DFT results

Within PBE+D3(BJ), ordered WS1.25Te0.75 [Pm] is found to have a V/N of 19.9 Å³ per atom.
PtCoFe6 [P4/mmm] (biaxial ε∥ = +0.8%, (100) plane) was studied in GGA-PBEsol, where its V/N equals 11.9 Å³ per atom.
Within GGA-PBEsol, Ti3Lu4O12 [R-3] (biaxial ε∥ = -3%, (0001) plane) is found to have a V/N of 10.7 Å³ per atom.
Within Stillinger-Weber (force field), Cd2Zn2S3Se [Pm] is found to have a V/N of 22.9 Å³ per atom.
klockmannite CuSe (P = 10 GPa) was studied in GGA-PBEsol, where its V/N equals 17.6 Å³ per atom. As measured, CuSe (P63/mmc) at ambient pressure has a volume of 19.31 Å³/atom (diffraction).
ZrTiO4 [P21] was studied in DFT-LDA, where its V/N equals 10.3 Å³ per atom.
Within PET-OMAD-S (machine-learned potential), Zn17Lu2 [R-3m] (biaxial ε∥ = +0.8%, (0001) plane) is found to have a V/N of 15.1 Å³ per atom. In the lab, unstrained Zn17Lu2 (R-3m) shows a volume of 15.85 Å³/atom (diffraction).
Within GGA-PBE, YPdTlO4 [I4mm] is found to have a V/N of 13.5 Å³ per atom.